Simulation summary

| Compound | Space group | System | Functional | Remark | Result | measured |
|---|---|---|---|---|---|---|
| trigonal Mg₂In₂Se₅ | P3̄m1 | - | PET-MAD-S 1.6+D3(BJ) (machine-learned potential) | - | shear modulus (VRH average) 18.37 GPa; Hill Young's modulus E_H 47.96 GPa; single-crystal elastic constant C11 82.02 GPa; single-crystal elastic constant C12 35.97 GPa; single-crystal elastic constant C13 16.74 GPa; single-crystal elastic constant C33 70.94 GPa | - |
| rhombohedral Cd₂Zn₃S₄Se | R3m | - | PET-OMAD-S (machine-learned potential) | without LO-TO splitting | highest phonon wavenumber at q = 0 (without LO–TO splitting) 335 cm-1 | - |
| beta-Si₃N₄ | - | - | PBEsol | without LO-TO splitting | highest phonon wavenumber at q = 0 (without LO–TO splitting) 1041 cm-1 | highest zone-centre phonon 1047 cm⁻¹ (Raman) |
| tetragonal Ti₃Pt₄ | I4/mmm | - | r2SCAN | - | volume 15.9 Å3/atom | - |
| tetragonal CdSiBi₂ | I4̄2d | +2% strain along the [100] axis, no transverse cell relaxation | PBEsol | - | minimum optical phonon frequency ω_min at the Γ point (imaginary modes negative) 14.93 cm-1 | - |
| cubic Au₃TaTe₄ | P4̄3m | - | PET-OMat-S (machine-learned potential) | - | shear modulus (VRH average) 12.29 GPa; Hill Young's modulus E_H 30.87 GPa; single-crystal elastic constant C11 36.23 GPa; single-crystal elastic constant C12 13.54 GPa; single-crystal elastic constant C44 12.96 GPa; ν_VRH 0.256 | - |
| tetragonal TiMnGa₂ | P4/mmm | - | MACE-MPA-0 (machine-learned potential) | - | highest Γ-point phonon frequency of the simulation cell 271.2 cm-1 | - |
| monoclinic B₄As₃P | Cm | - | HISS | - | volume 12.9 Å3/atom | - |
| hexagonal VS | P6̄m2 | - | PBEsol+DMFT | - | largest screened d-shell local moment in the paramagnetic phase 0.303 μ_B; largest instantaneous d-shell magnetic moment 1.904 μ_B; mass enhancement factor 1.344 | - |
| tetragonal Sc₂RuIn | P4/mmm | at 4.5 GPa | PBEsol | without LO-TO splitting | highest phonon wavenumber at q = 0 (without LO–TO splitting) 309 cm-1 | - |
| tetragonal BaCu₂O₂ | I4₁/amd | [100]–[001] shear strain: +1.5% | PBEsol | - | strain energy 0.191 meV per atom; σ_shear 0.255 GPa | - |
| orthorhombic PbHg₂ZnTe₂S₂ | Pmm2 | - | PBEsol | - | highest Γ-point phonon frequency of the simulation cell 243.3 cm-1 | - |
| monoclinic Ga₂Te₂BrI | Cm | keeping the Al₂Te₂BrI lattice | r²SCAN+D3(BJ) | - | minimum optical phonon frequency ω_min at the Γ point (imaginary modes negative) 32.58 cm-1 | - |
| monoclinic Sr₂ZnO₂Br₂ | C2/m | - | B3LYP+SOC | - | computed band-gap energy 5.46 eV | - |
| monoclinic Ga₂Al₄PNAs₄ | Cm | - | PET-OMAD-S (machine-learned potential) | - | shear modulus (VRH average) 40.73 GPa; Hill Young's modulus E_H 104.2 GPa; highest Γ-point phonon frequency of the simulation cell 603.2 cm-1; mixing energy relative to GaAl₂NAs₂ and GaAl₂PAs₂ in the Imm2 structure 18.14 meV per atom; ν_VRH 0.279; longitudinal sound velocity v_l (polycrystalline) 5.681 km/s | - |
| tetragonal TaNi₆Cd | P4/mmm | - | HSE06 | - | computed band-gap energy 0.00 eV | - |
| orthorhombic Lu₃SeP₂ | Immm | - | LDA | - | formation energy per atom -1.74 eV per atom | - |
| tetragonal MgZnPb₂As₄ | I4̄ | - | PET-OMat-S (machine-learned potential) | - | single-crystal elastic constant C44 26.76 GPa; ν_VRH 0.306; longitudinal sound velocity v_l (polycrystalline) 3.469 km/s; aggregate shear-wave velocity V_S 1.835 km/s; Θ_D (elastic) 198.8 K | - |
| monoclinic ScSbO₄ | P2₁/c | - | PBEsol | - | CBM effective mass 0.46 mₑ | - |
| hexagonal Be₅Ti | P6/mmm | keeping the Be₅Hf lattice | r2SCAN | - | room-temperature resistivity 30.0 μΩ cm | - |
| cubic AgZnGe | F4̄3m | - | SevenNet-l3i5 (machine-learned potential) | - | formation energy per atom 0.16 eV per atom | - |
| cubic CaPbF₆ | Fm3̄m | at 8 GPa | evGW0@PBEsol | - | computed band-gap energy 8.50 eV | - |
| BaSiTe3 | P-1 | - | HSE06 | - | CBM effective mass 0.70 mₑ | - |
| rhombohedral PbLa₂SnO₆ | R3 | - | PBEsol+D3(BJ) | - | volume 15.7 Å3/atom | - |
| Cu3Al | I4/mmm | - | r2SCAN | - | volume 12.1 Å3/atom | - |
| monoclinic HfTiZr₂S₆Se₂ | Cm | - | optPBE-vdW | - | volume 23.5 Å3/atom | - |
| orthorhombic CdBeSSe | Pmn2₁ | - | r²SCAN+D3(BJ)-ATM | - | CBM effective mass 0.24 mₑ | - |
| tetragonal PoGa₂Se₄ | I4/m | - | LDA | - | compression modulus 27 GPa | - |
| trigonal ScInAlN₃ | P3m1 | uniaxially strained by -1.5% along [11̄00] | PBEsol | - | strain energy 2.705 meV per atom; axial stress under uniaxial loading (tensile positive) -5.296 GPa | - |
| triclinic InGa₃S₄Te₂ | P1 | - | r2SCAN | - | CBM effective mass 0.26 mₑ | - |
| monoclinic Y₃Bi₅O₄ | C2 | - | TM | doubtful: it includes the strain energy of another functional's geometry | formation energy per atom -1.55 eV per atom | - |
| Fe2P-type Pt₂Ge | - | - | r2SCAN | - | formation energy per atom -0.36 eV per atom | - |